compound & symmetry & case & functional & remark & volume [Å³/atom] & measured \\
\hline
SSe₂TeZn₄ & I-42m & -3% uniaxial strain along [001] & BEEF-vdW & - & 24.3 & - \\
HgSeTeZn & R3m & - & BEEF-vdW & - & 31.0 & - \\
CuGaZn & P4/nmm & - & r2SCAN+SOC & - & 15.5 & - \\
BiLiSr & P-6m2 & - & PBEsol & - & 29.4 & - \\
SrPd5 & P6/mmm & - & HSE06 & - & 18.8 & volume 18.37 Å³/atom (diffraction) \\
GaInSe₃ & Cc & - & HSE06 & - & 28.1 & - \\
LaAgGa2Al & I-4m2 & - & r2SCAN & - & 20.5 & - \\
AgAlCu₂ & Ama2 & - & PBEsol & - & 13.5 & - \\
Ca₂Cu₄SeTe₃ & Cm & - & HSE06 & - & 23.2 & - \\
Ag₆S₂Se & I4/mmm & - & PBEsol+U & - & 19.5 & - \\
CaF2 & Fm-3m & started as fluorite & PBEsol & - & 13.3 & volume 13.58 Å³/atom (diffraction) \\
AlGaIn₂Se₆ & P1 & at 6 GPa & PET-OMAD-S+D3(BJ) (machine-learned potential) & - & 22.1 & - \\
MgMoIr2 & P4/mmm & - & PET-OMAD-S (machine-learned potential) & - & 14.7 & - \\
SnS2 & R-3m & -1.6% biaxial strain in the (0001) plane & rev-vdW-DF2 & - & 22.9 & - \\
CdCl₆RhTl & P312 & -1% biaxial strain in the (10-10) plane & PET-OMAD-S (machine-learned potential) & - & 27.2 & - \\
Ga₅InP₇Sc & R3m & - & r2SCAN & - & 21.8 & - \\
zincblende CdTe & - & +3% uniaxial strain along [110] & LDA & - & 33.8 & unstrained CdTe (F-43m): volume 34.01 Å³/atom (diffraction) \\
Hg2AgAlTe4 & I-42m & - & PET-OMAD-S (machine-learned potential) & - & 32.3 & - \\
Ba₃Ca₂F₆Sr & C2/m & - & SevenNet-l3i5 (machine-learned potential) & doubtful: it relaxed to a cell whose proportions differ from the given one's by over 8% & 28.6 & - \\
CuIrZr & Cmcm & at 20 GPa & HSE06 & - & 15.0 & - \\
N₆NbTaZn₄ & C2 & - & HSE06 & - & 12.4 & - \\
MgMoTi₂ & P4/mmm & - & PET-OMat-S (machine-learned potential) & - & 18.0 & - \\
Ga₃InP₃Sb & P3m1 & - & r2SCAN & - & 23.7 & - \\
O₇Sc₂Sr₃ & I4/mmm & - & LDA & - & 13.7 & - \\
CMo₂N₂Zr & P3m1 & - & OFR2 & - & 10.8 & - \\
B₃GaInP₅ & Cm & - & r2SCAN & - & 15.5 & - \\
ordered GaAs₀.₈Sb₀.₂ & Imm2 & - & r2SCAN & - & 23.9 & - \\
I₄PbRb₂ & C2/m & - & r2SCAN & - & 46.1 & - \\
RuS₂ & P4₂/mnm & - & r2SCAN & - & 17.3 & RuS2 (Pa-3): volume 14.72 Å³/atom (diffraction) \\
CsMgAs & P4/nmm & - & PET-OMAD-S (machine-learned potential) & - & 30.0 & - \\
Ga₄MgV₂ & I4/mmm & - & r2SCAN+rVV10 & - & 15.3 & - \\
Al₂InP₃ & P3m1 & +0.5% biaxial strain in the (0001) plane & PET-MAD-S 1.6 (machine-learned potential) & - & 22.3 & - \\